Calculated properties

formula  symmetry  case  method  remark  cell volume per atom [Å^3/atom]  measured
MgAg2SnTe4  Fmm2  -  HSE06  -  33.7  -
In2NP  R3m  at 8 GPa  r2SCAN  -  18.9  -
Y4LuP5  I4/m  +3% biaxial strain in the (001) plane  OFR2  -  23.1  -
ordered Ga0.125Al0.875P0.25As0.75  Pm  -  HSE06  -  22.2  -
Hf2Ti2Al3  P6/mmm  +3% uniaxial strain along [1-100]  SCAN+rVV10  -  17.6  -
MgSnZnSe3  P3m1  -  PET-OMat-S (machine-learned potential)  -  22.7  -
ordered Cd0.2Hg0.4Zn0.4Se  R3m  -  HSE06  -  26.8  -
Hg5ZnS4TeSe  Pm  at 1 GPa  GAM  -  28.6  -
MgZrZn  P4/nmm  -  PET-MAD-S 1.6 (machine-learned potential)  doubtful: it relaxed to a cell whose proportions differ from the given one's by over 8%  19.7  -
HfPd2In  P4/mmm  -  OFR2  -  17.3  -
Na3Sr3Sb2Bi  P-62m  -  PET-OMat-S (machine-learned potential)  -  33.0  -
Cu3AgTiTe4  I222  -  PET-OMAD-S (machine-learned potential)  -  24.2  -
MnCo3Pt2Ni2  P-4m2  at 16 GPa  PBEsol  -  11.2  -
Fe6CoMn2Ni3  P4mm  -  PET-OMat-S (machine-learned potential)  -  11.2  -
TaTi2  Fd-3m  -  PBEsol  -  16.8  -
FeNi3  I4/mmm  -  r²SCAN+rVV10  -  10.7  FeNi3 (Pm-3m): volume 11.14 Å³/atom (diffraction)
Ga6NP5  P3m1  +0.5% biaxial strain in the (0001) plane  GFN1-xTB (tight binding)  -  21.2  -
Pt2NiCoAl6  P3m1  -  r²SCAN+rVV10  -  14.7  -
RaCd2P2  P-3m1  -  PET-MAD-S 1.6 (machine-learned potential)  -  27.2  -
ordered AlP0.5Sb0.5  I-42d  -2.4% uniaxial strain along [100]  r2SCAN  -  24.3  -
ordered In0.6Ga0.4Bi  P4/mmm  -  PBEsol  -  26.7  -
TlPb2F5  I4/mmm  -  rev-vdW-DF2  -  18.6  -
Fe2Al3  I4/mmm  -  r²SCAN+rVV10  -  12.0  -
beta-oxygen  R-3m  -  HSE06+D3(BJ)  -  19.5  -